Computed values

* CdTe [Pbca]: HSE06+D3 mean atomic volume 34 Å³ per atom [experimental value: CdTe (F-43m): volume = 34.01 Å³/atom (diffraction)]
* Ti5Te6 [C2/m]: r2SCAN+rVV10 mean atomic volume 24 Å³ per atom